Calculated properties

HSE gives Sr₂Ca₂SbBiO (I4mm, no. 107) (+2% axial strain along [001] at fixed cross-section) a theoretical lowest direct bandgap of 1.555 eV.
rVV10 gives VTiSeTe₃ (P3m1, no. 156) a magnetic moment of 0.2 μ_B/atom.
HSE gives Al₄YSr (I4̄m2, no. 119) (remark: without LO-TO splitting) a highest optical phonon frequency at Γ of 395 cm-1.
GGA-PBEsol gives chalcopyrite ZnSiAs₂ an atomic volume of 21 Å3/atom.
r²SCAN gives GaCaH₅ (P2₁, no. 4) ((001) in-plane biaxial strain of +3%) an atomic volume of 11 Å3/atom.
DFT-LDA gives Ag₂CaSr (Amm2, no. 38) a mean density of states in a window of roughly ±0.2 eV centred on EF of 0.588 states/eV per atom and an average Fermi velocity of 5.379 10⁵ m/s.
PBEsol+DMFT predicts that NiSrSiGe₂ (Fmm2, no. 42) has a largest persistent d-electron local moment in the paramagnet of 0.026 μB, a maximum equal-time d-shell moment of 0.967 μB and a quasiparticle mass enhancement of 1.070.
GGA-PBEsol gives In2SbP (P-4m2) an atomic volume of 30 Å3/atom.
DFT-LDA gives rhombohedral BiAlO3 (R3c) an atomic volume of 11 Å3/atom.
GGA-PBEsol predicts that AlBNAs (R3m) has a VRH shear modulus G of 103.2 GPa, a VRH-averaged elastic modulus E of 252.6 GPa, an elastic stiffness coefficient c11 of 337.3 GPa, an elastic stiffness coefficient c12 of 72.85 GPa and an elastic stiffness coefficient c13 of 51.50 GPa.
BEEF-vdW predicts that ScInB₂As₄ (I4̄2m, no. 121) has an atomic volume of 20 Å3/atom.
GGA-PBEsol predicts that YScS2 (P4/mmm) has an atomic volume of 19 Å3/atom.
GGA-PBEsol gives InCaBr₃ (Cmcm, no. 63) a frequency of the lowest Γ-point optical mode (negative values denote imaginary frequencies) of 24.43 cm-1, a relative permittivity εr (electronic contribution, averaged over directions) of 4.435 and a direction-averaged n(0) of 2.106.
GGA-PBEsol predicts that Hf₄SrBa₃O₁₂ (Amm2, no. 38) ((001) in-plane biaxial strain of +3.6%) has a strain energy of 33.16 meV atom⁻¹ and an average of the two in-plane principal stresses (tension taken as positive) of 10.13 GPa.
GGA-PBEsol predicts that SrLaAg2Sn2 (P-3m1) has a mean density of states in a window of roughly ±0.2 eV centred on EF of 0.463 states/eV per atom, a VRH shear modulus G of 29.81 GPa, a VRH-averaged elastic modulus E of 74.73 GPa, an elastic stiffness coefficient c11 of 117.6 GPa, an elastic stiffness coefficient c12 of 29.57 GPa and an elastic stiffness coefficient c13 of 35.23 GPa.
GGA-PBEsol gives In₂Hf₂N (R3̄m, no. 166) an E_form of -0.9 eV/atom.
HSE predicts that AgI (Fm3̄m, no. 225) has a theoretical band-gap energy of 1.6 eV. Experiment gives AgI (phase not stated) a band gap of 2.8 eV (direct).
PET-OMat-S (machine-learned potential) gives Zn₂NaRbSb₂ (P3̄m1, no. 164) an elastic stiffness coefficient c44 of 10.29 GPa, a Hill-averaged Poisson ratio of 0.202, a vL (polycrystal) of 3.309 km s⁻¹, a polycrystalline transverse sound velocity of 2.022 km s⁻¹ and a Debye temperature derived from elastic moduli of 212.4 K.
HSE predicts that AlZnPdBa (R3m, no. 160) has an atomic volume of 25 Å3/atom.
r²SCAN gives In₄PSb₃ (R3m, no. 160) ((0001) in-plane biaxial strain of -4.5%) (remark: without LO-TO splitting) a highest optical phonon frequency at Γ of 309 cm-1.
r²SCAN predicts that Al₂Ga₂P₃Sb (Cm, no. 8) has an atomic volume of 22 Å3/atom.
AM05 gives TcCsF₆ (Fm3̄m, no. 225) (remark: without LO-TO splitting) a highest optical phonon frequency at Γ of 652 cm-1.
r²SCAN predicts that BiAgO₂ (R3̄m, no. 166) has a frequency of the lowest Γ-point optical mode (negative values denote imaginary frequencies) of 13.26 cm-1, a relative permittivity εr (electronic contribution, averaged over directions) of 5.993, a direction-averaged n(0) of 2.448 and a birefringence Δn (ne − no) of -0.266.
GGA-PBEsol predicts that FeB-type HfSi ((100)-plane biaxial strain: +1.5%, cell clamped out of plane) has a frequency of the lowest Γ-point optical mode (negative values denote imaginary frequencies) of 103.9 cm-1.
BEEF-vdW gives Al₂In₂SbAs₃ (P4̄m2, no. 115) (remark: doubtful: the gap is so narrow that the bands may be crossed or inverted) a theoretical band-gap energy of 0.1 eV.
GGA-PBEsol gives C40 TaSi₂ (P6₄22, no. 181) (remark: without LO-TO splitting) a highest optical phonon frequency at Γ of 410 cm-1.
GGA-PBEsol gives TiZr₂HfO₈ (Pm, no. 6) (pressurized to 1.5 GPa) (remark: without LO-TO splitting) a highest optical phonon frequency at Γ of 977 cm-1.
BEEF-vdW predicts that BiAg₃S₄ (I4̄2m, no. 121) has an E_form of -0.1 eV/atom.
r2SCAN+D3(BJ) predicts that HgLiRbTe (F4̄3m, no. 216) has an E_form of -0.7 eV/atom.
r²SCAN predicts that pyrite-type SnO₂ (sheared by +2.25% between the [110] and [001] axes) has a theoretical lowest direct bandgap of 1.621 eV. As measured, unstrained SnO2 (rutile, P42/mnm) has a band gap of 3.5 eV.
GGA-PBEsol predicts that Ru₄CrTa₃ (Im3̄m, no. 229) has a mean density of states in a window of roughly ±0.2 eV centred on EF of 0.725 states/eV per atom, a spin polarization near the Fermi level of 44.33 %, a VRH shear modulus G of 77.27 GPa, a VRH-averaged elastic modulus E of 211.2 GPa, an elastic stiffness coefficient c11 of 312.4 GPa and an elastic stiffness coefficient c12 of 239.7 GPa.
HSE06+D3(BJ) predicts that GeS (P2₁/m, no. 11) has an atomic volume of 23 Å3/atom. In the lab, GeS (Pnma) shows a volume of 20.48 Å³/atom (diffraction).